Simulation summary

* rutile MnO2: r2SCAN maximum magnetic moment on an individual atom 2.39 μB, magnetisation μ_0M 0.00 T, ferromagnetic stabilization energy relative to the lowest competing magnetic order -59 meV per magnetic atom; vs observed: ordered moment 2.34 μB (for Mn)